Simulation summary

formula	symmetry	case	theory	remark	result	measured
monoclinic Si6C3SnGe2	No. 8	(010)-oriented surface, thickness t = 16.2 Å	PET-OMat-S (machine-learned potential)	-	specific surface energy 1.2 J m-2	-
tetragonal ordered Ge2.5Si0.5N4	No. 82	neutral vacancy on the Ge sublattice (site 1 of 2), calculated in a cell of 28 atoms	mBJ	-	total magnetization of the cell 4 μ_B; highest spin moment of any atom 0.598 μ_B	-
Sr4SSe3	R-3m	(10-10) surface, 5.0 Å film	DFT (PBEsol)	-	average nearest-neighbor distance 2.895 Å; slab thickness between the outermost nuclei 4.857 Å; min. internuclear distance 2.823 Å	-
MgPb	R-3m	(10-10) surface, 9.3 Å film	DFT (PBE)	-	specific surface energy 0.5 J m-2	-
rhombohedral K3Au3Sb2	No. 166	-	PET-MAD-S 1.6 (machine-learned potential)	-	mean atomic volume 31 A^3/atom	volume 29.83 Å³/atom (diffraction)
GeSiO4	C2221	F substituting for O (site 2 of 2), 1 in 16	HSE06@PBE	-	calculated HOMO-LUMO gap 2.159 eV; total magnetization of the cell 1 μ_B; highest spin moment of any atom 0.233 μ_B	-
cubic Sc3TiN4	No. 221	Ga substitutional on Ti, site fraction 1/4	DFT (PBE)	-	a-axis lattice constant 4.445 Å; avg. dopant–NN distance (6 neighbors) 2.260 Å; change in cell volume per atom 0.560 %	-
pyrochlore yttrium hafnate	-	-	DFT (PBE)	-	mean atomic volume 13 A^3/atom	-
rhombohedral AlCu	No. 166	(11-20)-oriented surface, thickness t = 6.9 Å	EAM (force field)	-	specific surface energy 1.5 J m-2	-
TiAl	C2/m	(001) surface, 13.0 Å film	EAM (force field)	-	specific surface energy 1.2 J m-2	-
tetragonal TaSiAs	No. 129	Zr substitutional on Ta, 25% Zr doping	LAK	-	electronic density of states near the Fermi level (within about 0.4 eV) 0.224 states/eV per atom	-
monoclinic ordered In0.4Al0.6As	No. 8	neutral In-on-Al antisite (site 2 of 3), 30-atom supercell, elemental reference states	PBE+D3	doubtful: it includes the strain energy of another functional's geometry	energy of formation 0.5 eV	-
cubic cesium hexabromoselenate	No. 225	Ba substitutional on Cs, site fraction 1/8	DFT (PBE)	doubtful: it includes the strain energy of another functional's geometry	energy of substitution -1.4 eV	-
TaNb3AsP3	Cm	-	DFT (PBE)	-	mean atomic volume 16 A^3/atom	-
rhombohedral PdPtTe2	No. 160	(11-20)-oriented surface, thickness t = 6.0 Å	PET-OMAD-S (machine-learned potential)	-	specific surface energy 0.6 J m-2	-
tetragonal ordered InP0.5As0.5	No. 122	(110)-oriented surface, thickness t = 8.6 Å	DFT (PBE)	-	average nearest-neighbor distance 2.584 Å; slab thickness between the outermost nuclei 7.024 Å; min. internuclear distance 2.547 Å	-